When intermetallic Cs3RbNi2Bi4 (Amm2) is calculated with PET-OMat-S+D3(BJ) (machine-learned potential), the volume is 37.2 Å³/atom.
When intermetallic Cr2Fe (Fmmm) is calculated with MEAM (force field), the volume is 11.9 Å³/atom.
When Au1 Cs1 Se1 Te2 (C2/c) is calculated with DFT-HSE06, the volume is 39.2 Å³/atom.
We ran DFT-r2SCAN on intermetallic Zr2InAl (I4/mmm) and found that its volume is 20.6 Å³/atom.
We ran DFT-r2SCAN on intermetallic Ru2RhAl3 (P4/mmm) and found that its volume is 13.2 Å³/atom.
When the tantalum molybdenum carbide TaMoC2 (P2) is calculated with DFT-PBEsol, the volume is 10.7 Å³/atom.
When intermetallic VMoPt4 (Pmmm) is calculated with r²SCAN-L, the volume is 15.1 Å³/atom.
When intermetallic Ta4FeRh (P4/mcc) is calculated with DFT-PBEsol, the volume is 16.0 Å³/atom.
When intermetallic TiCu2Al (P6_3/mmc) is calculated with PET-OMAD-S (machine-learned potential), the volume is 13.7 Å³/atom. When TiCu2Al (Fm-3m) is measured, the volume is 13.66 Å³/atom (diffraction).
When C1 Fe2 Ge2 La1 Y1 (Cm) is calculated with DFT-PBEsol, the volume is 16.6 Å³/atom.
When Ca6Cu2Au (P-31m) is calculated with DFT-r2SCAN, the volume is 33.1 Å³/atom.
When Ge3 Se1 Sn2 Te4 (R3m) is calculated with MACE-MPA-0 (machine-learned potential), the volume is 29.5 Å³/atom.